Computed values

CoCu [P3m1], biaxially strained by -0.5% in the (0001) plane by MEAM (force field) -> volume per atom 11 A^3/atom
Al3P2As [I-4m2] by PBE -> volume per atom 22 A^3/atom
zinc blende MgS, uniaxial [111] strain of -0.75% by r²SCAN (remark: without LO-TO splitting) -> ω_max(Γ) 339 cm^-1; vs experimental value: unstrained MgS (Fm-3m): highest zone-centre phonon = 240 cm⁻¹ (infrared spectroscopy)
In3Te2S [P-3m1], biaxially strained by +1.5% in the (0001) plane by r²SCAN -> cell parameter a 4.349 Å, lattice constant c 10.23 Å, density 6.259 g cm⁻³, average distance from each atom to its closest neighbor 2.982 Å, distance from sulfur to the closest atom in its first coordination shell 2.901 Å, largest S–ligand distance in the first coordination shell 2.901 Å
Cu3TaSe4 [P-43m], lattice parameters set to Cu3TaS4 values by HSE06 -> theoretical VBM–CBM gap 2.5 eV; vs experimental value: unstrained Cu3TaSe4 (P-43m): optical gap = 2.35 eV (at an unstated temperature, by optical absorption)
Sn5S3Te2 [I4/mmm], lattice parameters set to Pb5S3Te2 values by r²SCAN -> theoretical VBM–CBM gap 0.0 eV
YScIn2N4 [Pmmm], +1% uniaxial strain along [001] by PET-MAD-S 1.6 (machine-learned potential) (remark: without LO-TO splitting) -> ω_max(Γ) 577 cm^-1
Ru2CoNi [R-3m] by MACE-MPA-0 (machine-learned potential) -> elastic stiffness c44 120.1 GPa, Poisson's ratio νH in the Hill approximation 0.276, longitudinal sound velocity vl (polycrystalline) 6.269 km s⁻¹, polycrystalline shear wave velocity 3.488 km s⁻¹, elastic-constant Debye temperature TD 497.2 K
ZnB2I8 [P-3m1] by HSE06@PBE -> theoretical VBM–CBM gap 1.1 eV
CaMg3H8 [Immm] by GLLB-SC -> CBM effective mass 0.69 mₑ
Ca2GeO4 [P-3m1] by PBEsol -> ΔE relative to P21/c 143.2 meV per atom
In2SbBr [P-6m2], external pressure of 1.5 GPa by LDA -> theoretical VBM–CBM gap 0.0 eV
HfNb2Mo3N6 [P3m1], uniaxial [1-100] strain of -1.5% by r²SCAN -> avg. transverse strain εT 0.402 %
NaBiO2 [C2/c], uniaxial [001] strain of +0.75% by MACE-MPA-0 (machine-learned potential) -> E(ε) − E(0) 0.301 meV per atom, axial stress under uniaxial loading (tensile positive) 0.803 GPa
NaGaF4 [I-4m2] by PBE -> direction-averaged hole mass mh (harmonic mean) 2.945 mₑ
Hf2S3Se [P3m1] by rev-vdW-DF2 -> formation enthalpy -1.6 eV atom⁻¹
BaCd4La [F-43m], uniaxial [001] strain of +1.5% by PET-OMAD-S (machine-learned potential) -> volume per atom 27 A^3/atom
SnSi4Ge5 [I-4], uniaxial [100] strain of -1% by GLLB-SC -> theoretical VBM–CBM gap 0.8 eV
La2NP [R-3m], biaxially strained by +1% in the (0001) plane by PBE -> cell parameter a 4.025 Å, lattice constant c 19.77 Å, density 5.797 g cm⁻³, average distance from each atom to its closest neighbor 2.797 Å, distance from nitrogen to the closest atom in its first coordination shell 2.742 Å, largest N–ligand distance in the first coordination shell 2.742 Å
SnSi3C2Ge2 [P3m1] by PBE -> density of states N(E) averaged over approximately EF ± 0.2 eV 0.108 states/eV per atom
Cs2Sn2Cl3I3 [Pmmm] by PBE -> direction-averaged hole mass mh (harmonic mean) 0.059 mₑ
RbTlSnF6 [P3m1] by PBE -> bulk modulus 19 GPa
zircon GdVO4 by PBE -> magnetization M 1.2 μB per atom
CdSn3O4 [P4mm], lattice parameters set to MgSn3O4 values by rev-vdW-DF2 -> theoretical VBM–CBM gap 0.2 eV
matlockite-type SrFBr [P4/nmm] by PBE+D3+SOC (remark: doubtful) -> direction-averaged hole mass mh (harmonic mean) 1.103 mₑ
CsNaSeO4 [P-3m1] by HSE06@PBE -> theoretical VBM–CBM gap 5.4 eV
Cd2Bi2O7 [C2/m] by PET-MAD-S 1.6 (machine-learned potential) -> bulk modulus 66 GPa
MgGeO3 [C2/m], ε_biax = +3% in the (001) plane, all other strains zero by HSE06@PBE -> theoretical VBM–CBM gap 4.1 eV; vs experimental value: unstrained MgGeO3 (Pbca): optical gap = 5.68 eV (polycrystal, 295 K, diffuse reflectance)
NiAs-type CoS by PBEsol -> theoretical VBM–CBM gap 0.0 eV
rock salt TiC, biaxially strained by +1.5% in the (001) plane by MEAM (force field) -> lowest optical phonon frequency at Γ (imaginary shown as negative) 679.4 cm^-1
InCuO [Cmme], at 10 GPa by PBEsol -> theoretical VBM–CBM gap 0.0 eV
LaScO3 [P3m1] by revPBE -> volume per atom 15 A^3/atom; vs experimental value: LaScO3 (Pnma): volume = 13.31 Å³/atom (diffraction)